Simulation summary

r2SCAN+rVV10 gives a neutral Ni vacancy (site 2 of 3) in Ir3Ni5 in Cmmm (32-atom cell) a density of states within about 0.4 eV of the Fermi level of 1.398 states/eV per atom.
r2SCAN+D3(BJ) predicts that a sheet of TaSeTe in P3m1 (1 layer) (remark: doubtful) has a work function of 4.7 eV.
AM05 gives the (001) face of tetragonal Mn₃Ni₂ in P4/mmm (film thickness 7.6 Å) (remark: doubtful: it includes the strain energy of another functional's geometry) a surface energy of 3.0 J/m2.
MACE-MPA-0 (machine-learned potential) gives a neutral O vacancy (site 1 of 3) in BaNbP2O8 in C2/m (36-atom cell, from the pure elements) a formation energy of 4.2 eV.
r2SCAN meta-GGA predicts that S_Br in a sheet of Br₂La (substituted fraction x = 1/24) (remark: doubtful: the cells may differ in a second way, such as a distortion that only some of them made, so their differences needn't come from the stated change) has a lattice constant a of 4.156 Å, a height between the outermost atoms of 3.925 Å, a mean distance from the doped site to its 3 nearest neighbours of 2.740 Å and a change in area per atom of 1.066 %.
OFR2 predicts that Ag_Mo in orthorhombic MoTa₃W₂ in Cmmm (Ag doping level: 16.7%) has a density of states within about 0.4 eV of the Fermi level of 0.696 states/eV per atom.
HSE06 hybrid DFT predicts that trigonal Ir₂RuSi₂ in P3̄m1 (remark: doubtful: it includes the strain energy of another functional's geometry) has a formation energy of -0.7 eV/atom.
Experimentally, HfLi2O6Te (R3) has a band gap of 3.98 eV (powder). SCAN+rVV10 predicts that rhombohedral HfLi₂O₆Te in R3 has a computed widest gap near the Fermi level of 3.790 eV and a computed gap between filled and empty levels of 3.790 eV.